formula & space group & system & theory & remark & result & observed \\
\hline
lithium mercury thallium telluride LiHg2TlTe4 & No. 1 & - & DFT (r2SCAN) & doubtful: it includes the strain energy of another functional's geometry & energy relative to the I-42m order 2.791 meV/atom & - \\
C1 Si1 & No. 115 & biaxially strained by +0.5% in the (001) plane & BLYP & - & density of states within about 0.2 eV of the Fermi level 0.273 states/eV per atom & - \\
cadmium sulfide CdS & No. 156 & - & DFT (PBEsol) & - & formation energy -0.64 eV/atom & CdS (α (hexagonal), P63mc): formation enthalpy = -162 kJ/mol, or -0.84 eV/atom (298 K) \\
MnAl & Pm-3m & +0.8% biaxial strain in the (001) plane & MS1 & - & density of states within about 0.2 eV of the Fermi level 0.575 states/eV per atom; mean Fermi velocity 5.091 10⁵ m/s; spin polarisation near the Fermi level -30.64 %; largest spin moment on one atom 3.134 μB; energy relative to the unstrained cell 0.078 meV/atom; mean in-plane stress, positive in tension 0.285 GPa & unstrained MnAl (τ, P4/mmm): ordered moment = 1.94 μB (for Mn) \\
TaPt & Pm-3m & - & EAM (force field) & doubtful: the cell is unstable against strain in DFT & bulk modulus 195 GPa & - \\
Ni3PtCu intermetallic & No. 160 & at 2.5 gigapascals & DFT (r2SCAN) & - & calculated band gap 0.00 eV & - \\
C12H12N2Te2 & No. 2 & -1.2% axial strain in the [001] direction & DD-RSH-CAM & - & calculated band gap 3.12 eV & - \\
TiAg8 & I4/mmm & - & SevenNet-0 (machine-learned potential) & - & elastic constant C44 26.52 GPa; Poisson's ratio (Hill average) 0.405; longitudinal speed of sound in a polycrystal 3.558 km/s; transverse speed of sound in a polycrystal 1.420 km/s; elastic Debye temperature 183.5 K & - \\
Cd1 Hg1 Se1 Te1 & No. 25 & - & DFT (PBEsol) & - & lattice constant a 4.473 Å; lattice constant b 4.475 Å; lattice constant c 6.287 Å; density 6.856 g/cm³; mean distance to the nearest neighbour 2.702 Å & - \\
Ag1 Au1 N2 O6 & No. 3 & at 4 gigapascals & MACE-MPA-0 (machine-learned potential) & - & volume 13.2 Å³/atom & - \\
copper mercury tin telluride Cu2HgSnTe4 & No. 39 & - & DFT (LDA) & - & calculated band gap 0.00 eV & - \\
V2Mn intermetallic & No. 164 & - & r2SCAN-L & - & density of states within about 0.2 eV of the Fermi level 0.726 states/eV per atom & - \\
neptunium silicide NpSi & No. 11 & biaxially strained by +1.5% in the (100) plane & PBEsol+SOC & - & density of states within about 0.4 eV of the Fermi level 2.143 states/eV per atom; largest spin moment on one atom 2.779 μB; largest orbital moment on one atom, in size 1.761 μB & - \\
ZrPtS4 & P2/m & - & r2SCAN+D3(BJ) & - & electron effective mass 0.45 m_e & - \\
Sc2Al3BN6 & R3 & - & hybrid DFT (HSE06) & - & calculated band gap 4.56 eV & - \\
C7H8O2Te & P-1 & - & HSE06+D3 & - & calculated band gap 2.98 eV & - \\
W2Ta3C5 & R-3m & - & TM & doubtful: it includes the strain energy of another functional's geometry & formation energy -0.34 eV/atom & - \\
Al1 P1 S1 Si1 & No. 156 & - & DFT (LDA) & - & electron effective mass 0.45 m_e & - \\
LuNb2Al4 intermetallic & No. 139 & - & hybrid DFT (HSE06) & doubtful: it includes the strain energy of another functional's geometry & formation energy -0.49 eV/atom & - \\
cubic In2O3 & - & biaxially strained by -1.5% in the (111) plane & DFT (PBEsol) & - & calculated smallest direct gap 1.133 eV & unstrained In2O3 (cubic bixbyite, Ia-3): band gap = 2.9 eV \\
aluminum indium selenide AlInSe2 & No. 160 & - & PET-OMAD-S (machine-learned potential) & - & elastic constant C44 22.13 GPa; Poisson's ratio (Hill average) 0.283; longitudinal speed of sound in a polycrystal 3.875 km/s; transverse speed of sound in a polycrystal 2.132 km/s; elastic Debye temperature 250.6 K & - \\
potassium magnesium cobalt hydride K2MgCoH6 & No. 164 & - & MACE-MPA-0 (machine-learned potential) & - & elastic constant C44 7.98 GPa; Poisson's ratio (Hill average) 0.268; longitudinal speed of sound in a polycrystal 4.825 km/s; transverse speed of sound in a polycrystal 2.716 km/s; elastic Debye temperature 378.7 K & - \\
CsCl-type CuY & - & - & DFT (PBEsol) & without LO-TO splitting & highest zone-center phonon 147 cm-1 & - \\
NaHSe & C2/m & - & rev-vdW-DF2 & - & onset of strong absorption (10 per μm) 3.533 eV; reflectance at 589 nm 11.71 %; refractive index at 589 nm 2.040; extinction coefficient at 589 nm 0.001; refractive index at 193 nm 1.660 & - \\